| Formula | Symmetry | Case | measured | Theory | Remark | Result |
|---|---|---|---|---|---|---|
| CsCl-type ScRu | - | under 8 GPa pressure | - | GGA-PBEsol | without LO-TO splitting | highest Γ-point phonon frequency 239 cm⁻¹ |
| VOF3 | P21/c | +1.5% biaxial strain in the (010) plane, other dimensions held | - | PBE+D3(BJ) | - | average distance from each atom to its closest neighbor 1.715 Å; minimum first-shell distance around V 1.572 Å; maximum distance from V to its first-shell neighbors 1.887 Å |
| CsCl-type TiFe | - | under 2 GPa pressure | TiFe (Pm-3m) at ambient pressure: volume 13.18 Å³/atom (diffraction) | MACE-MPA-0 (machine-learned potential) | - | volume per atom 13 Å³/atom |
| Ni3PtSi4 | Pm | -2.4% uniaxial strain along [001] | - | PET-OMAD-S (machine-learned potential) | - | volume per atom 13 Å³/atom |
| PbNbO3 | #221 | - | - | SevenNet-l3i5 (machine-learned potential) | - | ΔHf -1.9 eV per atom |
| AsAlO3 | #160 | - | - | SevenNet-l3i5+D3(BJ) (machine-learned potential) | - | elastic modulus C44 37.21 GPa; VRH Poisson's ratio 0.296; longitudinal acoustic velocity (polycrystalline average) 6.585 km/s; transverse acoustic velocity vT in polycrystalline form 3.547 km/s; θD from the mean sound velocity 525.4 K |
| LaYO3 | #156 | - | - | GGA-PBE | - | theoretical direct band gap 4.439 eV |
| MgZnSnO4 | #74 | - | - | rigid-ion Morse (force field) | - | compression modulus 153 GPa |
| FeSiAs | #216 | - | - | GGA-PBEsol | without LO-TO splitting | highest Γ-point phonon frequency 287 cm⁻¹ |
| La2NiO4 | #69 | under biaxial strain of +1.2% in the (110) plane | unstrained La2NiO4 (Cmce): volume 13.46 Å³/atom (diffraction) | GGA-PBEsol | - | volume per atom 13 Å³/atom |
| InScAsI | #187 | in the InGaAsI lattice | - | MS2 | - | theoretical band gap 0.0 eV |
| Li3AlAs2Mo2O14 | #2 | -2.4% [001] uniaxial strain | - | PBE0@PBE | - | theoretical band gap 5.5 eV |
| HfZr2TiN4 | #25 | (001) in-plane biaxial strain of +3%, no out-of-plane cell relaxation | - | r²SCAN | - | density of electronic states g(E) within roughly 0.2 eV on either side of the Fermi level 0.378 states/eV per atom; strain energy per atom 37.10 meV atom⁻¹; average in-plane stress (tensile positive) 16.73 GPa |
| Sr2ZrTiO6 | #225 | - | - | GGA-PBE | - | ΔHf -3.2 eV per atom |
| cubic perovskite BaTiO3 | - | under biaxial strain of +1.6% in the (001) plane | - | GGA-PBE | - | strain energy per atom 5.590 meV atom⁻¹; average in-plane stress (tensile positive) 4.605 GPa |
| HfZr3Ti2N6 | #164 | +2% [11-20] uniaxial strain | - | SevenNet-l3i5 (machine-learned potential) | - | strain energy per atom 3.997 meV atom⁻¹; stress along the uniaxial loading direction (positive for tension) 5.638 GPa |
| TaGe2 | #180 | +0.5% [0001] uniaxial strain | - | r²SCAN | - | density of electronic states g(E) within roughly 0.2 eV on either side of the Fermi level 0.346 states/eV per atom; strain energy per atom 0.474 meV atom⁻¹; stress along the uniaxial loading direction (positive for tension) 1.990 GPa |
| GaAl2P3 | #119 | - | - | DFT-LDA | doubtful | conduction-band effective mass 0.33 m_e |
| ordered Hf0.25Zr0.75S2 | #1 | - | - | GGA-PBE | - | cell length a 6.173 Å; length of lattice vector b 6.387 Å; cell length c 6.417 Å; D_calc 4.720 g cm⁻³; average distance from each atom to its closest neighbor 2.544 Å; minimum first-shell distance around Zr 2.496 Å |
| NaCl-type ScS | - | - | volume 17.23 Å³/atom (diffraction) | PET-OMAD-S (machine-learned potential) | - | volume per atom 17 Å³/atom |
| NbMoN2 | Pmm2 | -1.2% biaxial strain in the (001) plane | - | GGA-PBE | - | density of electronic states g(E) within roughly 0.2 eV on either side of the Fermi level 0.393 states/eV per atom; strain energy per atom 7.363 meV atom⁻¹; average in-plane stress (tensile positive) -9.468 GPa |
| AlInO3 | #161 | under 15 GPa pressure | - | GGA-PBE | - | relative change in volume ΔV/V0 -7.679 % |
| Zr5C2N3 | #166 | - | - | DFT-LDA | - | density of electronic states g(E) within roughly 0.2 eV on either side of the Fermi level 0.250 states/eV per atom |
| Zr3GeO8 | #121 | - | volume 10.91 Å³/atom (diffraction) | GGA-PBE | - | volume per atom 11 Å³/atom |
| HfZr2Ti2N5 | #71 | - | - | GGA-PBEsol | - | maximum distance from Hf to its first-shell neighbors 2.213 Å |
| HfNb3O8 | C2/m | - | - | GGA-PBEsol | - | density of electronic states g(E) within roughly 0.4 eV on either side of the Fermi level 0.526 states/eV per atom |
| trigonal SrGe2 | - | - | - | PET-OMAD-S (machine-learned potential) | without LO-TO splitting | highest Γ-point phonon frequency 222 cm⁻¹ |
| B1 BaO | - | under 2 GPa pressure | - | GGA-PBEsol | - | orientationally averaged effective hole mass (harmonic average) 0.940 m_e |
| Au3Ag3Ga2 | #187 | - | - | GGA-PBEsol | - | theoretical band gap 0.0 eV |
| Cs2SnGeI6 | #83 | - | - | r²SCAN | doubtful: the gap is so narrow that the bands may be inverted | conduction-band effective mass 0.08 m_e |
| Mn2BiCl | P3m1 | at 6 GPa | - | GGA-PBE | doubtful: differences from other cells or methods may come from unequal k-meshes, smearings or other settings | maximum local spin moment 3.630 μ_B |
| gray tin (Sn) | - | - | - | SCAN | - | density of electronic states g(E) within roughly 0.2 eV on either side of the Fermi level 0.071 states/eV per atom |